Simulation summary

Task: estimate the r²SCAN result for In2 Mg1 P4 Si1 [Pmn2<sub>1</sub>, orthorhombic].
Answer: formation energy per atom -0.4 eV per atom

Task: estimate the r2SCAN+U, with Eu²⁺ and U = 5 eV result for Al1 Eu1 F6 Li1 [P-31c, trigonal].
Answer: r2SCAN+U bandgap with 4f electrons treated as valence 3.50 eV

Task: estimate the r²SCAN result for Fe2 P3 Ti3 V1 [Amm2, orthorhombic].
Answer: ρ<sub>calc</sub> 5.76 g/cc, cohesive energy of the solid 5.29 eV per atom and DOS at the Fermi level 0.454 per eV per atom

Task: estimate the r²SCAN result for α-MnSO<sub>4</sub>.
Answer: magnetic moment 0.0 μB per atom

Task: estimate the r²SCAN result for Cu1 O4 Y2 [I4/mmm, tetragonal].
Answer: ρ<sub>calc</sub> 5.90 g/cc and cohesive energy of the solid 6.31 eV per atom

Q: What does r2SCAN+rVV10 give for O5 U1 Zr1 [C2/c, monoclinic]?
A: The mean discharge potential against lithium with a lower cut-off of 0.05 V is 0.88 V, the specific capacity for lithium down to 0.05 V is 431 mAh/g and the volume expansion on discharge to 0.05 V vs. Li metal is 31 %.

Q: What does r2SCAN+U give for Al1 Cr2 O6 V1 [R3, rhombohedral]?
A: The formation energy per atom is -2.6 eV per atom.

Task: estimate the r²SCAN result for Cs2TlMnF6 [I4/mmm].
Answer: V/N 20 A^3/atom

Q: What does PBE0 give for Al1 B1 F2 O2 [Pnma, orthorhombic]?
A: The V/N is 9 A^3/atom.

Q: What does r2SCAN+U give for CoMnO2 [Pmc21]?
A: The ρ<sub>calc</sub> is 4.80 g/cc and the formation energy ΔE<sub>cp</sub> relative to the most competing phases is 15 meV atom⁻¹.

Task: estimate the HSE result for Lu2 O6 Se1 [P321, trigonal].
Answer: calculated band gap 4.5 eV

Task: estimate the PBEsol+DMFT at 600 K result for CoB2O4 [I-4] (kelvin: 600).
Answer: proportion of states on the magnetic ions at the poorer edge of the DMFT band gap, defined as 0 if the gap is absent or set by a broad band 81 % and DMFT lasting moment m averaged over the Co sites 2.9 μB

Q: What does r2SCAN+U give for Cu1 F4 Mn1 [P2<sub>1</sub>, monoclinic]?
A: The V/N is 11 A^3/atom.

Task: estimate the r2SCAN+rVV10 result for BaSbO2(OH)3 [C2/m].
Answer: formation energy per atom -1.8 eV per atom

Task: estimate the r²SCAN result for As2 Si1 Ti5 [Fmmm, orthorhombic].
Answer: formation energy per atom -0.9 eV per atom

Task: estimate the the learned potential PET-OMATPES, at its own relaxed structure and not DFT's result for F5 Fe2 Na1 O1 [Imm2, orthorhombic].
Answer: volume after relaxation with a machine learning potential 12.49 A^3/atom, formation energy ΔE<sub>f</sub> with structures relaxed and evaluated by a machine-learned interatomic potential -2.439 eV per atom and formation energy with respect to competing phases, with relaxations and energies from the same ML interatomic potential 62 meV atom⁻¹

Task: estimate the r2SCAN+rVV10 result for F3 Hg1 Tl1 [Pm-3m, cubic].
Answer: V/N 18 A^3/atom

Task: estimate the r²SCAN result for TiCoGe [P-62m].
Answer: K<sub>0</sub> 168 GPa

Q: What does r2SCAN fit to orders give for Ir1 Li4 O6 Zn1 [C2, monoclinic] (transition: Néel)?
A: The Curie–Weiss temperature Θ<sub>CW</sub> from exchange parameters fitted to magnetic orderings is -287 K.

Task: estimate the r²SCAN result for As2 Cu3 Mn3 Si1 [P-62m, hexagonal].
Answer: ρ<sub>calc</sub> 6.82 g/cc, formation energy ΔE<sub>cp</sub> relative to the most competing phases 57 meV atom⁻¹, cohesive energy of the solid 3.76 eV per atom and DOS at the Fermi level 0.25 per eV per atom

Q: What does r²SCAN give for F3 Sc1 [Fd-3m, cubic]?
A: The ρ<sub>calc</sub> is 2.11 g/cc and the cohesive energy of the solid is 5.90 eV per atom.
In experiments on F3 Sc1 (Pm-3m), the density is 2.5 g/cm³ and the cohesive energy is 5.86 eV per atom (heats of formation).

Task: estimate the HSE result for Mg2 N3 Nb1 [C2/m, monoclinic].
Answer: calculated band gap 1.8 eV

Q: What does r2SCAN+rVV10 give for H<sub>26</sub>Si<sub>14</sub>C<sub>5</sub>O<sub>25</sub> [P1, triclinic]?
A: The formation energy per atom is -1.7 eV per atom.

Q: What does r2SCAN+U+rVV10 give for I6 Mn1 Th1 [P-31m, trigonal]?
A: The calculated band gap is 2.5 eV.

Q: What does r²SCAN give for LuNi5 [P6/mmm]?
A: The V/N is 13 A^3/atom.
In experiments on it, the volume is 13.39 Å³/atom (diffraction).

Q: What does r²SCAN give for Co1 Li1 N1 [Pnma, orthorhombic]?
A: The site magnetic moment (max.) is 1.93 μB, the saturation magnetic polarisation J<sub>s</sub> is 0.00 T, the absolute DOS spin polarization at E<sub>F</sub> is 0.0 % and the ferromagnetic stabilization energy relative to the lowest competing magnetic order is -129 meV per magnetic atom.

Task: estimate the HSE result for Cs1 Hg2 Li3 S4 [I-4m2, tetragonal].
Answer: calculated band gap 2.3 eV

Q: What does r²SCAN give for Be1 C3 N2 [P2<sub>1</sub>, monoclinic]?
A: The magnetic moment is 0.0 μB per atom.

Q: What does GGA-PBE give for MgMn3Fe3SiP3 [P-6m2]?
A: The V/N is 12 A^3/atom.

Task: estimate the r2SCAN+rVV10 result for LiLuTeSe [P-3m1].
Answer: magnetic moment 0.0 μB per atom

Task: estimate the HSE result for Cr2 Ga1 Na1 O8 [C2/m, monoclinic].
Answer: calculated band gap 3.6 eV

Task: estimate the r2SCAN+rVV10 result for Ba3H4Cl [R3].
Answer: formation energy per atom -1.1 eV per atom